DFT results

According to PBE+D3(BJ), Si3CO8 (C2) has a calculated largest energy gap near the Fermi level of 5.952 eV and a calculated gap between the highest occupied and lowest unoccupied levels of 5.952 eV. At the HSEsol level, the (11-20) surface of InGa4As4Sb (R3m) (8.3 Å film) shows a calculated bandgap energy of 1.4 eV. According to DFT (PBEsol), a neutral Sc_i center in RbMg4ScAs4 (P2/m) (calculated in a cell of 30 atoms) (remark: doubtful) has a net μ_spin per cell of 0.227 Bohr magnetons and a maximum atom-resolved spin moment of 0.055 Bohr magnetons. According to PW91, As2CrO6 (P-31m) (remark: doubtful) has a mean atomic volume of 10 A^3/atom. At the DFT (PBEsol) level, the (11-20) facet of greenockite (cadmium(II) sulfide) (4.2 Å thick layer) shows an EA of 3.7 eV. As measured, CdS (P63mc) has an electron affinity of 4.8 eV (single crystal, photoemission). At the DFT (PBE) level, the KTlI2(110) surface (P4/mmm) (9.2 Å thick layer) shows a mean nearest-neighbour distance of 3.650 Å, a film thickness measured between the outermost atomic centers of 6.082 Å and a shortest interatomic distance d_min of 3.510 Å. According to r2SCAN meta-GGA, a Li_Cu center (site 3 of 3) in AuCuSn2 (P3m1) (1 in every 9 substituted) has a density of states N(E) averaged over approximately EF ± 0.4 eV of 0.307 states/eV per atom. According to DFT (PBE), GeSi2 (P3m1) has a lattice parameter a of 3.936 Å, a unit-cell parameter c of 9.635 Å, a mass density of 3.309 g/cm³, a mean nearest-neighbour distance of 2.397 Å and a smallest separation between two non-hydrogen atoms of 2.368 Å. According to PET-OMAD-S (machine-learned potential), a neutral W_Ti center in WTiSe2Te2 (P3m1) (relative to the pure elements, supercell of 24 atoms) (remark: doubtful: it includes the strain energy of another functional's geometry) has a defect formation energy of 1.8 eV. At the DFT-LDA level, a neutral V_Hg center in HgZnS2 (P3m1) (calculated in a cell of 36 atoms) (remark: doubtful) shows a net μ_spin per cell of 0.262 Bohr magnetons and a maximum atom-resolved spin moment of 0.035 Bohr magnetons. At the PET-OMAD-S (machine-learned potential) level, Pd2GeSi (Pmc2_1) shows a bulk modulus K of 147 GPa. At the SevenNet-0 (machine-learned potential) level, Sn2SSe2Te (Pm) (remark: doubtful: it includes the strain energy of another functional's geometry) shows a ΔHf of -0.3 eV atom⁻¹.